Ca5As3 [P63/mcm, hexagonal], Si-on-As substitution (Si_{As}), 8.33% Si-doped by TM -> electronic DOS in a window of about ±0.4 eV centered on the Fermi energy 0.254 states/eV per atom
MgMoN2 [P63/mmc, hexagonal] by MACE-MPA-0 (machine-learned potential) -> average volume per atom 10 Å³ per atom [experimental value: volume = 9.68 Å³/atom (298 K, diffraction)]
CaPb2Te3 [Immm, orthorhombic], (010) slab, 9.6 Å thick layer by HSE06 -> theoretical direct gap Eg,dir 1.853 eV
SrLaCu2Sb2 [P-3m1, trigonal], K-on-La substitution (K_{La}), 1 out of 4 by PBEsol -> ΔE_sub 2.1 eV
CoNi2Al2 [R-3m, rhombohedral], (0001) slab, 9.7 Å thick layer by EAM (force field) -> γ_surf 1.5 J/m^2
MgFeC2O6 [R-3, rhombohedral], Al-on-Fe substitution (Al_{Fe}), 1 out of 4 by PBEsol+DMFT -> max. long-lived d moment (PM state) 3.874 μB, largest instantaneous d-shell magnetic moment 3.892 μB
RuWO5 [Pmma, orthorhombic] by r2SCAN -> lattice parameter a 6.873 Å, b-axis length 3.732 Å, lattice parameter c 6.211 Å
CrPd6Zn [Pmmm], Au substituting for Pd (next to 2 Cr, 8 Pd and 2 Zn), 1 in 24 by PBEsol -> lattice parameter a 3.854 Å, b-axis length 3.857 Å, lattice parameter c 7.669 Å, average nearest-neighbor distance at the 12-coordinate dopant site 2.744 Å, lattice volume change on a per-atom basis 0.589 %
VB3 [C2/m, monoclinic], (001) slab, 5.5 Å thick layer by PBEsol -> electronic DOS in a window of about ±0.2 eV centered on the Fermi energy 0.177 states/eV per atom
CuAlSSe [Cc], (010) surface, 15.3 Å film by PBEsol -> CBM depth below vacuum 4.0 eV
NbVC [Pnma], (100) surface, 15.7 Å film by BLYP (remark: doubtful: it includes the strain energy of another functional's geometry) -> γ_surf 2.4 J/m^2
Co [P6/mmm, hexagonal], (0001) slab, 3.2 Å thick layer by PBEsol+SOC -> WF 4.2 eV [experimental value: Co (hcp, P63/mmc): work function = 5.1 eV ((0001) face, 300 K, photoemission)]
BaSr8Ca4 [I4/m, tetragonal] by r²SCAN+SOC (remark: doubtful: it includes the strain energy of another functional's geometry) -> E_f 0.0 eV/atom
Ca2AsI [R-3m, rhombohedral], (11-20) slab, 8.7 Å thick layer by HISS+SOC -> E_vac − E_VBM 4.4 eV
SrCuFeCoF8 [Cmm2, orthorhombic] by PBEsol -> E_f -2.2 eV/atom
BaMg2Ag4Zn [R-3m, rhombohedral], (11-20) slab, 4.6 Å thick layer by r2SCAN (remark: doubtful) -> electronic DOS in a window of about ±0.2 eV centered on the Fermi energy 0.317 states/eV per atom
HgPH3 [P21/m], sheet, 1 layer by r²SCAN+rVV10 -> fraction of incident light absorbed by the unsupported film at 589 nm 0.000 %, fraction of incident light absorbed by the unsupported film at 193 nm 4.165 %
FePt2 [P-62m, hexagonal], (10-10) slab, 6.4 Å thick layer by r2SCAN -> electronic DOS in a window of about ±0.2 eV centered on the Fermi energy 0.727 states/eV per atom, spin polarisation near the Fermi level -55.52 %, highest spin moment of any atom 3.479 μB
HfZr7Fe2Ni2As4 [Cm, monoclinic] by r2SCAN -> electronic DOS in a window of about ±0.4 eV centered on the Fermi energy 0.712 states/eV per atom, mixing energy relative to Zr4FeNiAs2 and Hf4FeNiAs2 in the Pm structure -3.592 meV atom⁻¹
ilmenite-type MgTiO3, Fe-on-Ti substitution (Fe_{Ti}), 1 out of 8 by HSE06 (remark: doubtful: the run may have ended in a false, metastable or unconverged electronic or spin state) -> total magnetic moment per cell 2 μB, highest spin moment of any atom 2.097 μB
CaPdIn2 [Cmcm, orthorhombic] by vdW-DF2 -> electronic DOS in a window of about ±0.2 eV centered on the Fermi energy 0.429 states/eV per atom
NaCd4As3 [R-3m, rhombohedral], In-on-Cd substitution (In_{Cd}) (4-fold site), 1 out of 16 by PBEsol -> ΔE_sub 0.2 eV
AuTlS2 [P4/mbm, tetragonal], (100) slab, 3.7 Å thick layer by r²SCAN+SOC -> CBM depth below vacuum 4.6 eV
ScRu6P4 [P-6m2], neutral Ru-on-P antisite (6-fold site), 33-atom cell by HSE12s -> electronic DOS in a window of about ±0.4 eV centered on the Fermi energy 0.318 states/eV per atom
Sn3Cu2Ag [R-3c, rhombohedral] by r²SCAN+SOC -> average volume per atom 20 Å³ per atom
β-MgMoO4, Sn-on-Mo substitution (Sn_{Mo}) (site 2 of 2), 1 out of 4 by GW (G₀W₀@r²SCAN) -> theoretical widest DOS gap near the Fermi level EF 2.513 eV, theoretical E_LUMO − E_HOMO 2.263 eV [experimental value: MgMoO4 (C2/m): optical gap = 4.97 eV (the energy at which the edge's Urbach tails converge, from 100 to 500 K, by optical absorption, on a single crystal)]
Ca2VO4, (010)-oriented slab, approximately 14 Å thick, indexed in the unit cell of the ordered structure by PBEsol -> CBM depth below vacuum 2.0 eV
Ca5Pd2 [C2/c], (001) surface, 11.3 Å film by LDA -> electronic DOS in a window of about ±0.2 eV centered on the Fermi energy 0.594 states/eV per atom
AgSn4Sb5 [I4/mmm, tetragonal], (100) slab, 8.5 Å thick layer by LDA -> WF 4.7 eV
BiSbSe2Te [R3m, rhombohedral], two-dimensional crystal, layer count 1 by r²SCAN+D3(BJ) -> CBM depth below vacuum 4.7 eV
GaS [Pnnm, orthorhombic], I-on-S substitution (I_{S}), 1 out of 16 by r2SCAN -> theoretical widest DOS gap near the Fermi level EF 1.779 eV, theoretical E_LUMO − E_HOMO 0.000 eV [experimental value: undoped GaS (beta polytype, hexagonal, P63/mmc): band gap = 2.53 eV (300 K, photomodulated reflectance)]
CaP4 [P21/c, monoclinic], (010) slab, 12.9 Å thick layer by PET-OMAD-S+D3(BJ) (machine-learned potential) -> γ_surf 1.1 J/m^2